BaSm2S4 (Pnma): calculated and measured properties

Volume: measured: 26.55 Å³/atom (diffraction); 26.47 Å³/atom (diffraction) | calculated: r²SCAN+rVV10 26.52 Å³/atom
Density: measured: 4.92 g/cm³ (CaFe2O4 type, pycnometry); 4.98 g/cm³ (CaFe2O4 type, X-ray density) | calculated: r²SCAN+rVV10 5.07 g/cm³